Computed values

## cochromite (CoCr2O4), neutral O vacancy, cell size N_atoms = 28
r²SCAN0 results
calculated widest gap near the Fermi level: 3.274 eV
calculated gap between filled and empty levels: 3.274 eV
net spin moment of the cell: 12 μB
largest spin moment on one atom: 2.930 μB
experimental value: undoped CoCr2O4 (Fd-3m): band gap 2.5 eV (single crystal, 10 K, optical conductivity onset from reflectivity)

## InScGa2O6 (space group R3, rhombohedral)
r²SCAN+rVV10 results
calculated widest gap near the Fermi level: 3.574 eV
calculated gap between filled and empty levels: 3.574 eV

## In4TeSeS2 (space group P3m1, trigonal), neutral Te vacancy, (0001) biaxial strain ε = -1.5% (indexed on the ordered crystal's axes), 32 atoms per cell
PBE+D4 results
calculated widest gap near the Fermi level: 0.525 eV
calculated gap between filled and empty levels: 0.525 eV

## Ga5Al3As8 (space group P3m1, trigonal), neutral Ga vacancy (site 4 of 5), cell size N_atoms = 48
DFT-r2SCAN results
remark: doubtful: the moment doesn't fit the electron count, so bands are partly filled on this k-mesh
calculated widest gap near the Fermi level: 0.602 eV
calculated gap between filled and empty levels: 0.000 eV

## Ge3Si3N8 (space group P-6), C substituting for N (next to 3 Si), 1 in 16
DFT-PBE results
calculated widest gap near the Fermi level: 1.242 eV
calculated gap between filled and empty levels: 0.697 eV

## PbGe3O8 (space group Immm), neutral O vacancy (site 1 of 3), 24-atom cell
PBE+D3(BJ) results
calculated widest gap near the Fermi level: 1.031 eV
calculated gap between filled and empty levels: 1.031 eV

## SnSi7Ge8 (space group P1, triclinic), neutral Si vacancy (site 5 of 7), cell size N_atoms = 32
DFT-r2SCAN results
calculated widest gap near the Fermi level: 0.204 eV
calculated gap between filled and empty levels: 0.000 eV

## Ge5SiN8 (space group I-4, tetragonal), Ga incorporated on the Ge sublattice (site 1 of 2), 1 of 10 replaced
DFT-PBE results
calculated widest gap near the Fermi level: 2.226 eV
calculated gap between filled and empty levels: 0.000 eV

## CdZnSSe (space group P3m1, trigonal)
DFT-PBEsol results
calculated widest gap near the Fermi level: 0.754 eV
calculated gap between filled and empty levels: 0.754 eV
experimental value: Cd0.5Zn0.5S0.5Se0.5 (wurtzite, P63mc): band gap 2.45 eV (film, 300 K, optical transmission)

## Li3FeF6 (space group P-31m, trigonal)
vdW-DF-C09 results
remark: doubtful
calculated widest gap near the Fermi level: 1.390 eV

## Mo2SSe2Te (space group P3m1, trigonal), neutral Te on the Se site (site 1 of 2), cell size N_atoms = 24
DFT (LDA) results
calculated widest gap near the Fermi level: 0.436 eV
calculated gap between filled and empty levels: 0.436 eV

## Ag2InAlSe4 (space group I-4, tetragonal)
DFT-PBEsol results
calculated widest gap near the Fermi level: 0.447 eV
calculated gap between filled and empty levels: 0.447 eV